* Ta-Nb compound TaNb [Pm-3m]: r2SCAN meta-GGA computed band gap 0.0 eV
* CdI2-type Zn(OH)2: HSE06 hybrid DFT computed band gap 4.4 eV
* Cs2Pb2ClF5 [P4mm]: HSE06 hybrid DFT computed band gap 4.4 eV
* Li3PdHF2 [P-6m2]: r2SCAN meta-GGA computed band gap 0.0 eV
* lanthanum titanium vanadium oxide LaTiVO6 [Cm]: HSE06 hybrid DFT computed band gap 3.4 eV
* SrHf(BO3)2 [R-3]: HSE06 hybrid DFT computed band gap 7.1 eV
* silver magnesium selenide Ag2MgSe2 [P-3m1]: DD-r2SCANH with spin-orbit coupling computed band gap 1.0 eV
* cubic CsLiMoO4: r2SCAN+rVV10 computed band gap 4.9 eV; vs observed: optical gap = 4.2 eV (single crystal, optical absorption edge)
* BAsF6 [R-3]: HSE06 hybrid DFT computed band gap 6.1 eV
* Ti2O3(OH)2·2H2O [P2_1/m]: r2SCAN+rVV10 computed band gap 3.5 eV
* K2TaNbO6 [Cm]: G0W0 with spin-orbit coupling computed band gap 3.7 eV; vs observed: KTa0.5Nb0.5O3 (alloy): band gap = 3.6 eV
* β-eucryptite (LiAlSiO4) [P6_422]: HSE06 hybrid DFT computed band gap 6.7 eV
* GeSi2N4 [Fd-3m]: HSE06 hybrid DFT computed band gap 4.8 eV
* RbPSe2F2 [C2/c]: r2SCAN+rVV10 computed band gap 3.1 eV
* rubidium silver scandium telluride RbAg2Sc3Te6 [C2/m]: r2SCAN+rVV10 computed band gap 0.6 eV
* Ba3Ge2N2 [P2_1/m]: r2SCAN+rVV10 computed band gap 0.0 eV
* Bi2SeS2 [R-3m]: HSE06 hybrid DFT computed band gap 1.4 eV
* sodium magnesium antimonide NaMgSb [P4/nmm]: GW (G0W0 from r2SCAN) computed band gap 2.0 eV
* CsNaTe [P4/nmm]: DD-RSH-CAM with spin-orbit coupling computed band gap 3.5 eV
* CaSn(BO3)2 [R-3]: r2SCAN meta-GGA computed band gap 4.7 eV
* lithium mercury indium telluride LiHg2InTe4 [I-42m]: GGA-PBEsol computed band gap 0.5 eV
* BaPbSc2O5 [P4mm]: r2SCAN meta-GGA computed band gap 2.6 eV
* trirutile-type Al2TeO6: HSE06 hybrid DFT computed band gap 4.2 eV
* SrGeO3 [P-1]: HSE06 hybrid DFT computed band gap 5.4 eV; vs observed: SrGeO3 (cubic perovskite, Pm-3m): band gap = 2.8 eV